First-principles data

Compound & Symmetry & Case & Functional & Remark & Result & lab value \\
\hline
ZrNbCN & P4mm, no. 99 & P4mm order with 17% unlike pairs & GGA-PBEsol & doubtful: it includes the strain energy of another functional's geometry & formation energy per atom -1.2 eV/atom & - \\
PbCdSSe & P4/mmm, no. 123 & - & LAK & - & N(E) within ~0.2 eV of E$_{F}$ 0.086 states/eV per atom & - \\
ZnCuSi & P$\bar{6}$2m, no. 189 & on the lattice of ScCuSi & GGA-PBE & - & calculated band-gap energy 0.0 eV & - \\
TaWSe$_{2}$Te$_{2}$ & P3m1, no. 156 & -1.5% biaxial strain in the (0001) plane & PBE+D3(BJ) & doubtful & N(E) within ~0.4 eV of E$_{F}$ 0.484 states/eV per atom & - \\
In$_{3}$AlN$_{4}$ & Pm, no. 6 & +0.75% biaxial strain in the (100) plane & optB88-vdW & - & CBM effective mass 0.07 m₀ & - \\
TiVC$_{2}$ & R$\bar{3}$m, no. 166 & -3% biaxial strain in the (11-20) plane, other dimensions held & PET-OMAD-S (machine-learned potential) & - & E$_{strained}$ − E$_{unstrained}$ 36.12 meV per atom; mean in-plane stress (negative in compression) -22.90 GPa & - \\
wurtzite SiC & - & -2% biaxial strain in the (11-20) plane & GFN1-xTB (tight binding) & - & volume 11 Å3/atom & unstrained SiC (P63mc): volume 10.34 Å³/atom (diffraction) \\
BaCu$_{2}$As$_{2}$ & I4/mmm, no. 139 & at 20 GPa & PET-OMat-S (machine-learned potential) & - & volume 17 Å3/atom & - \\
KLi$_{4}$VO$_{5}$ & P$\bar{1}$, no. 2 & - & r²SCAN & - & calculated E$_{g}$ sampled on the k-grid (possibly larger than the full-zone gap, set to 0 when less than 0.1 eV) 2.27 eV & - \\
SrPbRu$_{2}$O$_{6}$ & Pmma, no. 51 & Pmma order with 67% unlike pairs & r2SCAN+rVV10 & doubtful: it includes the strain energy of another functional's geometry & formation energy per atom -1.6 eV/atom & - \\
Li$_{5}$HfP$_{3}$ & C2/c, no. 15 & - & DFT-LDA & doubtful & CBM effective mass 0.43 m₀ & - \\
SnGeSe$_{2}$ & Pmn2$_{1}$, no. 31 & -2.25% biaxial strain in the (010) plane, other dimensions held & r²SCAN & - & calculated lowest direct band-gap energy E$_{dir}$ 0.805 eV & - \\
o-HfO$_{2}$ & Pca2$_{1}$, no. 29 & -1.5% biaxial strain in the (001) plane & PET-OMAD-S (machine-learned potential) & - & volume 11 Å3/atom & unstrained HfO2 (P21/c): volume 11.53 Å³/atom (diffraction) \\
VBrCl & Cm & -1% uniaxial strain along [100] & optB88-vdW & - & magnetic moment 0.0 μB/atom & - \\
YSc$_{2}$InN$_{4}$ & I$\bar{4}$m2, no. 119 & - & r²SCAN & - & hole effective mass m$_{h}$* harmonically averaged over directions 0.426 m₀ & - \\
AlN & Fm-3m & - & HSE & - & calculated band-gap energy 6.2 eV & AlN (wurtzite, P63mc): band gap 6.2 eV (300 K, direct) \\
WMoSe3Te & P3m1 & -4.5% uniaxial strain along [1-100] & HSE06@PBE & - & calculated band-gap energy 1.1 eV & - \\
TaNb$_{5}$CN$_{5}$ & P3m1, no. 156 & - & PET-OMAD-S (machine-learned potential) & - & polycrystalline shear modulus in the Voigt-Reuss-Hill approximation 132.1 GPa; Young's modulus (Voigt–Reuss–Hill average) 343.5 GPa; single-crystal elastic constant C11 432.7 GPa; single-crystal elastic constant C12 176.3 GPa; single-crystal elastic constant C13 233.1 GPa; single-crystal elastic constant C33 428.3 GPa & - \\
CrTiCN & Cm & +2% biaxial strain in the (001) plane & GGA-PBEsol & - & maximum first-shell Cr–neighbour separation r$_{max}$ 2.119 angstrom; relative change in the (001) interplanar spacing -1.133 % & - \\
1T-HfSe2 & P-3m1 & - & DFT-LDA & without LO-TO splitting & maximum zone-center phonon frequency (no LO-TO splitting) 221 1/cm & - \\
MgSc$_{2}$O$_{4}$ & Fd$\bar{3}$m, no. 227 & - & GGA-PBEsol & - & ρ 3.572 g/cm3; mean nearest-neighbour (NN) spacing 2.047 angstrom; lattice constant a 8.719 angstrom; average distance from the Sc site to its 6 nearest neighbors 2.103 angstrom & - \\
CdZnMo$_{2}$O$_{8}$ & P2, no. 3 & - & GGA-PBEsol & - & lattice constant a 4.833 angstrom; unit-cell edge length b 5.840 angstrom; unit cell dimension c 4.939 angstrom; ρ 5.928 g/cm3; mean nearest-neighbour (NN) spacing 1.868 angstrom; conventional-cell β 90.52 degrees & - \\
La$_{3}$YO$_{6}$ & Pm, no. 6 & -0.5% biaxial strain in the (001) plane & r²SCAN & - & E$_{strained}$ − E$_{unstrained}$ 0.342 meV per atom; mean in-plane stress (negative in compression) -0.558 GPa & - \\
TbAg2Ga & Fm-3m & - & GGA-PBEsol & - & volume 19 Å3/atom & - \\